Computed values

According to r²SCAN+rVV10, a (10$\bar{1}$)-oriented ordered FeSe$_{1.5}$S$_{0.5}$ surface (P2$_{1}$, no. 4) (non-spin-polarized) has a surface energy γ of 1.51 J/m2.
According to r2SCAN, TcTa$_{4}$C$_{4}$ (I4/m, no. 87) has a mean atomic volume of 11.8 Å^3/atom.
At the r²SCAN+DMFT at 600 K with a fixed double counting level, BaMn3 (P63/mmc) (double counting: fixed, bands: r2scan, kelvin: 600) shows a sensitivity of the electrical resistivity to a factor-of-ten decrease in the assumed scattering rate of 2 %, a DMFT power factor in the paramagnetic state at 600 K of 0.1 μW/(cm K²) and an electronic thermal conductivity κ$_{e}$ in the paramagnetic state at 600 K from DMFT of 6.2 W/(m·K).
At the Boltzmann equation in the hybrid HSE06 level, aluminum tantalate (I4$_{1}$md, no. 109) (temperature: 300) shows an average lattice thermal conductivity at 300 K from the Boltzmann transport equation (HSE06) of 10.53 W/(m·K), a lattice thermal conductivity along the least conductive direction at 300 K (BTE, HSE06) of 10.31 W/(m·K), a lattice thermal conductivity anisotropy ratio κ$_{max}$/κ$_{min}$ at 300 K (BTE, HSE06) of 1.03, a mode-averaged relative phonon linewidth ⟨Γ/ω⟩ (HSE06 + BTE, 300 K) of 1.91 % and a fractional contribution of the wave-like channel to κ$_{ph}$ at T = 300 K (BTE, HSE06 force constants) of 4.67 %. In the lab, AlTaO4 (C2/m) shows a thermal conductivity of 3.9 W/(m K) (polycrystal, 94.5% dense, 298 K, laser flash with DSC heat capacity).
According to r2SCAN, Pt$_{3}$VTaMgGe$_{3}$ (Cm, no. 8) has a mean atomic volume of 17.7 Å^3/atom.
At the PBE0 level, ordered Hf$_{0.5}$Zr$_{0.5}$O$_{2}$ (Cmmm, no. 65) shows a mean atomic volume of 12.7 Å^3/atom.
According to r2SCAN, RuMg$_{2}$O$_{4}$ (Fd$\bar{3}$m, no. 227) has a formation energy per atom of -1.92 eV atom⁻¹.
At the optB86b-vdW level, Pt4Zn3Ga (Pmmm) shows a formation energy per atom of -0.56 eV atom⁻¹.
At the GW (G0W0@r²SCAN) level, NbTlO$_{2}$F$_{2}$ (Pc, no. 7) (start: r²SCAN) shows a calculated bandgap of 4.70 eV.
At the Boltzmann equation in r²SCAN level, calcite-type aluminum orthoborate (temperature: 300) shows a directionally averaged lattice thermal conductivity κ$_{L}$ at 300 K from the r2SCAN phonon BTE of 44.32 W/(m·K), a lowest principal lattice thermal conductivity at 300 K from the phonon Boltzmann equation with r2SCAN force constants of 42.53 W/(m·K), a max-to-min anisotropy ratio of the phonon thermal conductivity at 300 K from r²SCAN BTE calculations of 1.06, a mean relative phonon linewidth at 300 K (BTE, r2SCAN) of 0.50 % and an off-diagonal fraction κ$_{OD}$/κ$_{L}$ at 300 K (BTE, r2SCAN) of 1.00 %.
At the PBEsol level, Hf2Ta2C2AsP (P-6m2) shows a calculated bandgap of 0.00 eV.
At the r2SCAN level, a (110)-oriented AuRbO$_{2}$ surface (Pmmm, no. 47) shows a surface energy γ of 0.30 J/m2.
At the r2SCAN level, ScAsSe (P4/nmm) shows a total magnetic moment per atom of 0.00 μB/atom.
According to r2SCAN, InAgSrBaP$_{2}$H$_{2}$ (Pmna, no. 53) has a bulk modulus B$_{0}$ of 44 GPa.
At the r2SCAN level, Ta$_{2}$Zr$_{3}$Ge$_{3}$ (P6$_{3}$/mcm, no. 193) shows a ρ of 9.60 g cm⁻³, an E$_{hull}$ (compound itself excluded from the hull) of 34 meV/atom, a cohesive energy E$_{c}$ of 6.30 eV atom⁻¹ and an electronic density of states at the Fermi level N(E$_{F}$) of 0.54 per eV per atom.
According to r2SCAN, Cd$_{3}$Au$_{2}$ (Cmcm, no. 63) has a total magnetic moment per atom of 0.00 μB/atom.